LaPtCu<sub>2</sub> (R3m, No. 160) was studied in HSEsol, where its calculated E<sub>gap</sub> equals 0.00 eV.
BaPd<sub>2</sub>Ag<sub>4</sub> (I4/mmm, No. 139) was studied in PET-OMAD-S (machine-learned potential), where its shear modulus (VRH average) equals 26.80 GPa, its Young's modulus (Voigt–Reuss–Hill average) equals 73.37 GPa, its stiffness matrix element C11 equals 119.1 GPa, its stiffness matrix element C12 equals 102.4 GPa, its stiffness matrix element C13 equals 58.62 GPa and its stiffness matrix element C33 equals 161.6 GPa.
Within hybrid DFT (HSE06), Sr<sub>2</sub>IrGe (R3m, No. 160) (cell parameters taken from Sr<sub>2</sub>NiGe) is found to have an electronic density of states near the Fermi level (within about 0.2 eV) of 0.699 states/eV per atom and a Fermi velocity averaged over the Fermi surface of 4.640 10⁵ m/s.
Within PET-MAD-S 1.6 (machine-learned potential), CaAlF<sub>6</sub> (Fm-3m, No. 225) (ε_[111] = +0.75%, uniaxial) is found to have a mean atomic volume of 16.5 Å³ per atom.
SrMgAsH (P3m1) was studied in hybrid DFT (HSE06), where its calculated smallest valence-to-conduction band gap at the same k-point equals 3.010 eV.
Nb<sub>3</sub>Pd (Pm-3n, No. 223) was studied in DFT (PBEsol), where its bulk modulus B<sub>0</sub> equals 203 GPa.
Within DFT (r2SCAN), Mg<sub>3</sub>BN<sub>3</sub> (P4/mmm, No. 123) (biaxial ε<sub>∥</sub> = -1%, (001) plane) (remark: without LO-TO splitting) is found to have a highest optical phonon frequency at Γ of 1785 1/cm.
Cs2KAlCl6 (Fm-3m) was studied in DFT (PBEsol), where its mean atomic volume equals 29.4 Å³ per atom.
Within MS2, CaRhAs (P-6m2, No. 187) (remark: doubtful: it includes the strain energy of another functional's geometry) is found to have an enthalpy of formation of -0.78 eV/atom.
Within DFT-LDA, CuAuSn (F-43m) is found to have a stiffness matrix element C44 of 22.15 GPa, a Poisson's ratio (Voigt–Reuss–Hill average) of 0.417, a polycrystalline longitudinal sound velocity of 3.546 km s⁻¹, a transverse sound velocity v<sub>t</sub> of the polycrystalline aggregate of 1.339 km s⁻¹ and a θ<sub>D</sub> from the mean sound velocity of 172.5 K.
CsNaCdTe<sub>2</sub> (I-4m2, No. 119) was studied in r2SCAN+D3(BJ), where its enthalpy of formation equals -1.01 eV/atom.
cubic BaF<sub>2</sub> (Fm-3m, No. 225) (biaxial ε<sub>∥</sub> = -1%, (001) plane) was studied in PET-OMAD-S (machine-learned potential), where its mean atomic volume equals 19.3 Å³ per atom. Experimentally, unstrained BaF2 (Fm-3m) has a volume of 19.86 Å³/atom (diffraction).
Nb<sub>2</sub>VAl<sub>3</sub> (C2/m, No. 12) was studied in SCAN+rVV10, where its enthalpy of formation equals -0.32 eV/atom.
MoIn<sub>2</sub>SbO<sub>8</sub> (Cmmm, No. 65) was studied in M06-SX (remark: not the ground state), where its calculated E<sub>gap</sub> equals 2.57 eV.
BeCd2Te3 (P3m1) (+2.4% biaxial strain in the (0001) plane) was studied in mBEEF, where its calculated E<sub>gap</sub> equals 1.56 eV.
Within DFT (r2SCAN), BaSrScNbO6 (Cm) is found to have an avg. NN distance at the Nb site (6 neighbors) of 1.994 angstrom.
Within DFT-LDA, AlGaTe<sub>3</sub> (Cc, No. 9) (biaxial ε<sub>∥</sub> = +2%, (100) plane) is found to have a strain energy of 4.605 meV/atom and an average in-plane normal stress (+ tensile, − compressive) of 1.217 GPa.
RuPdAs (F-43m) was studied in hybrid DFT (HSE06), where its stiffness matrix element C44 equals 57.31 GPa, its Poisson's ratio (Voigt–Reuss–Hill average) equals 0.332, its polycrystalline longitudinal sound velocity equals 5.527 km s⁻¹, its transverse sound velocity v<sub>t</sub> of the polycrystalline aggregate equals 2.769 km s⁻¹ and its θ<sub>D</sub> from the mean sound velocity equals 370.9 K.
Within PBEsol+D3, B2PSb (R3m) (+4.5% biaxial strain in the (11-20) plane) is found to have a strain energy of 55.22 meV/atom and an average in-plane normal stress (+ tensile, − compressive) of 12.19 GPa.
L12 TaRh<sub>3</sub> was studied in PBEsol+DMFT, where its largest persistent d-electron local moment in the paramagnet equals 0.062 μ_B, its max. d-shell μ<sub>inst</sub> equals 1.263 μ_B and its effective mass enhancement equals 1.131.
Within DFT (PBEsol), ScTaTi<sub>2</sub>P<sub>2</sub> (I4mm, No. 107) is found to have a mean atomic volume of 15.1 Å³ per atom.
PtCu<sub>3</sub> (Cmmm, No. 65) was studied in DFT (r2SCAN), where its mean atomic volume equals 12.6 Å³ per atom.
LaMn<sub>2</sub>Al<sub>2</sub>C (P4/mmm, No. 123) was studied in DFT (r2SCAN) (remark: doubtful: the run may have ended in a false, metastable or unconverged electronic or spin state), where its mean atomic volume equals 15.4 Å³ per atom.
In<sub>4</sub>AsPSb<sub>2</sub> (I-4, No. 82) (ε_[001] = -1%, uniaxial) was studied in DFT (r2SCAN), where its minimum optical phonon frequency ω<sub>min</sub> at the Γ point (imaginary modes negative) equals 48.12 1/cm.
GeSi<sub>2</sub> (Imma, No. 74) (ε_[010] = +1%, uniaxial) was studied in GFN1-xTB (tight binding), where its calculated E<sub>gap</sub> equals 0.31 eV.
MgZrN<sub>2</sub> (R-3m, No. 166) was studied in DFT (PBEsol) (remark: without LO-TO splitting), where its highest optical phonon frequency at Γ equals 627 1/cm.
Sc<sub>3</sub>TiSn<sub>2</sub>N<sub>2</sub> (P3m1, No. 156) was studied in BEEF-vdW, where its mean atomic volume equals 16.5 Å³ per atom.
Within r2SCAN+D3(BJ)-ATM, Rb<sub>2</sub>NbSeBr<sub>5</sub> (I4mm, No. 107) is found to have a mean atomic volume of 32.2 Å³ per atom.
Zn<sub>3</sub>SeC<sub>3</sub> (P-6m2, No. 187) was studied in DFT-LDA, where its mean atomic volume equals 12.2 Å³ per atom.
Within PET-OMat-S (machine-learned potential), Ni<sub>4</sub>BC (P4/mmm, No. 123) is found to have a stiffness matrix element C44 of 27.78 GPa and a Poisson's ratio (Voigt–Reuss–Hill average) of 0.359.
Mg<sub>2</sub>Cd<sub>4</sub>S<sub>3</sub>Se<sub>3</sub> (P3m1, No. 156) (under an applied pressure of 1.5 GPa) was studied in SevenNet-0 (machine-learned potential), where its mean atomic volume equals 26.2 Å³ per atom.
Ga2AlB2N5 (Imm2) (at 4 GPa) was studied in r2SCAN+rVV10, where its unit cell dimension a equals 2.870 angstrom, its b lattice parameter equals 14.37 angstrom, its lattice parameter c equals 4.182 angstrom, its crystallographic density D<sub>x</sub> equals 4.970 g cm⁻³, its mean NN distance equals 1.682 angstrom and its shortest bond length from Al to its first coordination sphere equals 1.862 angstrom.